Calculated properties

- Cu5In in P-3m1, no. 164, in the AgCu5 lattice: GGA-PBEsol calculated band gap 0.00 eV
- C22H14N2 in P2_1/c, no. 14: HSE06+D3(BJ) calculated band gap 2.87 eV
- Zr2IrCo in R-3m, on the lattice of Ti2IrCo: HSE06 calculated band gap 0.00 eV
- K2NiF4-type Ca2GeO4, +1% uniaxial strain parallel to [110]: HSE06 calculated band gap 5.04 eV
- Zn3HgS4 in P3m1, no. 156, -1% (0001) biaxial strain: GGA-PBEsol calculated band gap 0.80 eV
- VHf2Se4Te2 in P3m1, no. 156, in the Mo2VSe4Te2 lattice: HSE06+D3(BJ) calculated band gap 0.00 eV
- Sb4SSe3Te2 in R3m: HSE06+D3(BJ) calculated band gap 0.65 eV
- Cs2AgRhCl6 in Fm-3m: HSE06 calculated band gap 2.30 eV
- Ag5Al2 in I4/mmm: HSE03 calculated band gap 0.00 eV
- Ga3In5Te4Se4 in P3m1, no. 156, pressure: 4 GPa: B1WC calculated band gap 0.71 eV
- Al4Cu2TaNb in C2, no. 5: HSE06 calculated band gap 0.00 eV
- W3GaC2 in P63/mmc, on the lattice of Ta3GaC2: r²SCAN calculated band gap 0.00 eV
- OCl2 in I4_1/amd, no. 141: GLLB-SC calculated band gap 3.13 eV
- Pb3CdS4 in P4/mmm, P4/mmm order: HSE06 calculated band gap 0.73 eV
- C16H12N8Se2 in P-1, no. 2: SCAN+rVV10 calculated band gap 2.10 eV
- C54 Al2Ru, -1% (001) biaxial strain: r2SCAN+rVV10 (remark: doubtful: the gap is so narrow that the bands may be crossed or inverted) calculated band gap 0.11 eV; vs experimental value: unstrained Al2Ru (Fddd): band gap 0.3 eV (polycrystal, 95% dense, Arrhenius fit of resistivity above 500 K)
- RbCrF3 in C2/m: ωB97X calculated band gap 7.95 eV
- In5RhSc in P4/mmm, no. 123, +0.5% uniaxial strain parallel to [100]: r²SCAN calculated band gap 0.00 eV
- ZnCu2GeSTe3 in Cm, no. 8, -1.2% (001) biaxial strain: HSE06 (remark: doubtful) calculated band gap 0.49 eV
- BiIn2LaSe4 in P2/m, no. 10, +1.2% (010) biaxial strain: GGA-PBEsol calculated band gap 0.00 eV
- BaCaMn4Sb4 in Pm: HSE06 calculated band gap 0.00 eV
- LiYBaTe3 in P2_1/m, no. 11: B1WC calculated band gap 1.65 eV
- YTeF in P6_3/mmc, no. 194: HSE06 calculated band gap 1.17 eV
- FeMnSr3O7 in Cmmm, no. 65: r2SCAN+rVV10 calculated band gap 0.00 eV